Calculated properties

Formula & Symmetry & Case & Functional & Remark & Result & observed \\
\hline
AuRb & Pm3̄m & - & DFT-r2SCAN & - & volume 34.5 Å³ per atom & volume 34.64 Å³/atom (diffraction) \\
Cu₂O & Pn3̄m & +4.5% (001) biaxial strain & DFT-PBE & - & theoretical smallest direct gap 0.269 eV & unstrained Cu2O (cuprite, Pn-3m): band gap 2.1 eV \\
CrScH₂ & Pmmm & at the lattice parameters of ScVH₂ & DFT-PBEsol & - & net moment 0.47 μB per atom & - \\
NbTaS₂Te₂ & P6̄m2 & - & r²SCAN+rVV10 & doubtful: it includes the strain energy of another functional's geometry & energy of formation -0.75 eV per atom & - \\
PtNi & P6̄m2 & +2.4% uniaxial deformation along [0001] & DFT-r2SCAN & - & volume 13.5 Å³ per atom & - \\
Mn₂Na₂AsSb & P4mm & - & DFT-PBE & - & largest spin moment on one atom 3.379 μB & - \\
TiHfPb₂O₆ & R3m & - & DFT-PBEsol & - & hole mass (harmonic mean over directions) 0.621 m_e; energy relative to the Imm2 structure -0.46 meV/atom & - \\
Sb₂Te₃ & - & two-dimensional crystal, in-plane strain: -3%, biaxial & DFT-PBEsol & - & energy relative to the unstrained cell 14.84 meV/atom; mean in-plane stress, positive in tension -2.675 N/m & - \\